First-principles data

Formula & Symmetry & Case & Theory & Calculated minimum direct band gap [eV] & measured \\
\hline
LuRbTe2 & R-3m & - & DFT (LDA) & 1.882 & - \\
Mg2SrSb2 & P-3m1 & - & r²SCAN0 & 3.229 & - \\
cubic AlP & - & - & GW (G₀W₀@LDA) & 3.991 & smallest direct gap = 3.62 eV \\
ordered In0.5Sc0.5N & P3m1 & - & HSE03 & 2.294 & - \\
ordered In0.5Ga0.5N & P-4m2 & +2% biaxial strain in (110), no Poisson relaxation & HSE06@PBE & 1.067 & In0.5Ga0.5N (alloy, wurtzite, P63mc): band gap = 1.75 eV (film, 295 K, optical absorption) \\
rock-salt SrO & Fm-3m & - & HSE06@PBE & 5.092 & smallest direct gap = 5.79 eV (NaCl structure, 2 K, at X) \\
cubic K3Bi & Fm-3m & - & DFT (PBE) & 0.296 & - \\
cubic Na2S & - & -1% isotropic strain within the (001) plane & GLLB-SC & 5.737 & - \\
NaCl-type SrTe & - & +1.2% isotropic strain within the (111) plane & HSE06@PBE & 3.197 & unstrained SrTe (Fm-3m): smallest direct gap = 3.6 eV (optical spectroscopy) \\
zinc blende BAs & - & -1.5% isotropic strain within the (001) plane & PBE0@PBE & 4.657 & unstrained BAs (F-43m): smallest direct gap = 4.12 eV (298 K, ellipsometry) \\
BAl2As3 & P3m1 & - & HSE06@PBE & 1.151 & - \\
zinc-blende GaAs & F-43m & at 2 GPa & RPBE & 0.739 & GaAs (F-43m) at ambient pressure: band gap = 1.4 eV (300 K) \\
BN & Fmm2 & - & GW (G₀W₀@PBE) & 6.226 & BN (hexagonal (layered), P63/mmc): smallest direct gap = 6.42 eV (film, 300 K, photocurrent excitation spectroscopy) \\
2H-SiC & P63mc & -1.5% isotropic strain within the (10-10) plane & DFT (r2SCAN) & 4.425 & unstrained SiC (cubic, F-43m): smallest direct gap = 6.0 eV (300 K) \\
hexagonal H2CdO2 & - & +2% isotropic strain within the (0001) plane & HSE06@PBE & 3.613 & - \\
double perovskite InNaRb2F6 & - & - & HSE06@PBE & 7.730 & - \\